{"compound": "BaSbAs2", "space_group": "C2/m", "method": "r2SCAN", "average nearest-neighbor distance around As (CN = 2) [Å]": 2.558}
{"compound": "nickel monoboride", "space_group": "I41/amd, #141", "system": "(110) surface, 5.2 Å film", "method": "HSE06", "electronic density of states near the Fermi level (within about 0.2 eV) [states/eV per atom]": 0.218}
{"compound": "Li5CuSb2S8", "space_group": "P1", "method": "PET-OMAD-S (machine-learned potential)", "K_0 [GPa]": 35}
{"compound": "Rh8CoNi", "space_group": "P2/m, #10", "method": "optB88-vdW", "electronic density of states near the Fermi level (within about 0.4 eV) [states/eV per atom]": 1.401, "degree of spin polarisation around E_F [%]": -7.67, "highest spin moment of any atom [μB]": 1.649}
{"compound": "Mg2La2N2SO", "space_group": "Pm, #6", "method": "vdW-DF2", "average electron effective mass [m0]": 0.51}
{"compound": "NaAg2PS4", "space_group": "I-42m, #121", "method": "LDA", "atomic volume [Å^3/atom]": 21}
{"compound": "Mg2MnSe3", "space_group": "Imm2, #44", "method": "LDA", "remark": "not the ground state; doubtful: it includes the strain energy of another functional's geometry", "heat of formation [eV/atom]": -0.8}
{"compound": "cubic SrTiO3", "space_group": "Pm-3m", "system": "Ba substituting for Sr, 1 in 8", "method": "r2SCAN", "substitutional energy [eV]": 0.3}
{"compound": "RhAuCu2", "space_group": "P4/mmm, #123", "method": "TM", "calculated energy band gap [eV]": 0.0}
{"compound": "beta-gallium sesquioxide", "space_group": "C2/m, #12", "system": "Ni atom occupying a Ga lattice site (Ni_Ga) (6-fold site), 12.5% Ni", "method": "r2SCAN+rVV10", "calculated maximum gap around the Fermi energy [eV]": 0.786, "calculated energy of the lowest unoccupied state relative to the highest occupied state [eV]": 0.507, "observed": "undoped Ga2O3 (beta, monoclinic, C2/m): band gap = 4.85 eV"}
{"compound": "Ta2NbGa2", "space_group": "P4/mbm", "method": "PBEsol", "atomic volume [Å^3/atom]": 16}
{"compound": "Pd5AgP", "space_group": "P4/mmm, #123", "system": "Pt atom occupying an Ag lattice site (Pt_Ag), 1 in 4", "method": "PBEsol", "electronic density of states near the Fermi level (within about 0.4 eV) [states/eV per atom]": 0.561}